Formula & Space group & System & Method & Average volume per atom [Å^3/atom] & measured \\
\hline
AlCuSiO$_{4}$ & I2$_{1}$2$_{1}$2$_{1}$ & at p = 3 GPa & DFT (PBEsol) & 11 & - \\
Al$_{2}$Y$_{3}$ & P4$_{2}$/mnm & +1.2% [001] uniaxial strain & SevenNet-l3i5 (machine-learned potential) & 26 & - \\
Hf$_{5}$CN$_{4}$ & R$\bar{3}$m & +2% [0001] uniaxial strain & SevenNet-l3i5 (machine-learned potential) & 12 & - \\
rubidium hexafluoroarsenate (RbAsF$_{6}$) & R$\bar{3}$ & - & CHGNet 0.3.0 (machine-learned potential) & 19 & - \\
AlSc$_{3}$N$_{4}$ & I4/mmm & - & PET-MAD-S 1.6 (machine-learned potential) & 11 & - \\
SnGe & Pmna & biaxial ε$_{∥}$ = -0.5%, (001) plane & GFN1-xTB (tight binding) & 28 & - \\
Hf$_{2}$Li$_{6}$O$_{7}$ & C2/c & - & SevenNet-0 (machine-learned potential) & 10 & - \\
TaVO5 & I4mm & - & DFT (r2SCAN) & 17 & TaVO5 (Pnma): volume 16.19 Å³/atom (diffraction) \\
beta-cobalt & - & antiferromagnetic order between adjacent (111) planes & DFT (PBEsol) & 10 & Co (Fm-3m): volume 11.13 Å³/atom (291 K, diffraction) \\
CsCoCl3 & P63/mmc & at 1 GPa & DFT (PBE) & 27 & CsCoCl3 (P63/mmc) at ambient pressure: volume 27.09 Å³/atom (diffraction) \\
AlTiSm$_{2}$O$_{6}$ & R$\bar{3}$ & - & DFT (PBE) & 11 & - \\
ScAlN2 & R-3m & - & PET-OMAD-S (machine-learned potential) & 10 & - \\
tetragonal WMoCuAl$_5$ & P4/mmm & -0.8% (001) biaxial strain & PW91 & 15 & - \\
nickel oxide (NiO) & R$\bar{3}$m & - & PET-OMat-S (machine-learned potential) & 9 & NiO (Fm-3m): volume 9.11 Å³/atom (diffraction) \\
TiVFe2 & P4/mmm & +2% biaxial strain in the (001) plane & MACE-MPA-0 (machine-learned potential) & 13 & - \\
Bi$_{6}$Nb$_{5}$Ta & Cm & - & DFT-LDA & 22 & - \\
PdPtNi$_{2}$ & C2/m & biaxial ε$_{∥}$ = -2%, (001) plane & EAM (force field) & 13 & - \\
SiO2 & Ima2 & -3.6% biaxial strain in the (001) plane & non-SCC DFTB (tight binding) & 16 & unstrained SiO2 (P3121): volume 12.56 Å³/atom (diffraction) \\
PbIn$_{4}$Si & R3m & - & DFT (PBEsol) & 27 & - \\
AgK$_{5}$S$_{3}$ & P$\bar{6}$2m & biaxial ε$_{∥}$ = +1%, (0001) plane & DFT (PBE) & 34 & - \\
Zr$_{2}$LaNaO$_{6}$ & Imm2 & - & DFT (PBEsol) & 13 & - \\
WTa$_{3}$C$_{4}$ & R$\bar{3}$m & at p = 10 GPa & DFT (PBEsol) & 10 & - \\
SnGe$_{3}$O$_{8}$ & Cmmm & +2.4% [010] uniaxial strain & rigid-ion Morse (force field) & 10 & - \\
TlAgSe$_{2}$ & I$\bar{4}$m2 & - & r2SCAN+rVV10 & 25 & TlAgSe2 (P-31m): volume 28.01 Å³/atom (diffraction) \\